θ-dinickel silicide in #194 | rSCAN | computed band gap 0.00 eV; vs expt.: Ni2Si (Pnma): band gap = 0 eV (metallic, no gap)
PbCdH4 in #123, at 2 GPa | LDA | volume 11.4 Å³ per atom
TiNiGeV in Pmn21 | PET-OMat-S (machine-learned potential) | bulk modulus 146 GPa
Ti3AuC in #221, in the unit cell of Ti3TlC | PBEsol | computed band gap 0.00 eV
ordered AlP0.75As0.25 in #160, applied [0001]–[11-20] shear of +4.5% | PBE+D3(BJ) | computed smallest direct gap 1.998 eV
AuCuSn2 in R3 | LDA | density of states within about 0.4 eV of the Fermi level 0.356 states/eV per atom
CuAlCr4S8 in #216, (111)-plane biaxial strain: -2% | PBE | density of states within about 0.4 eV of the Fermi level 0.106 states/eV per atom | spin polarisation near the Fermi level 29.28 % | largest spin moment on one atom 2.975 μB; vs expt.: unstrained CuAlCr4S8 (F-43m): ordered moment = 2.2 μB (for Cr, 2 K, powder neutron diffraction)
TiTaSi4 in #22 | LDA | volume 13.8 Å³ per atom
AlB3N4 in #12, (001)-plane biaxial strain: -1% | rVV10 (remark: doubtful: the cell may not be fully relaxed) | lattice constant c 6.689 Å | density 2.622 g/cm³ | strain normal to the (001) plane 0.076 %
Ag3Cu5O4 in #8, (001)-plane biaxial strain: -1.5% | PBEsol (remark: doubtful: the gap is so narrow that the bands may be inverted) | electron effective mass 0.70 electron masses
SnGe2SiO8 in #6, uniaxial strain ε = -4.5% along [010] | PBEsol | longest distance from Si to its first shell of neighbours 1.820 Å | mean transverse strain 1.554 %
Fe6Al2SnSi3 in #156 | PET-OMat-S (machine-learned potential) | elastic constant C44 66.92 GPa
ordered Sn0.625Si0.375 in #160 | GFN1-xTB (tight binding) | lowest optical phonon at the zone centre (negative if imaginary) 10.19 cm⁻¹
GaSe in P-6m2 | PBE+D3(BJ) | volume 24.4 Å³ per atom; vs expt.: volume = 24.14 Å³/atom (diffraction)
cubic MnTi2O4, uniaxial strain ε = +1.5% along [110] | BLYP | density of states within about 0.4 eV of the Fermi level 0.558 states/eV per atom | spin polarisation near the Fermi level -39.57 % | largest spin moment on one atom 4.057 μB
barium vanadium sulfide (BaVS3) in #194 | HSE03 | largest spin moment on one atom 1.276 μB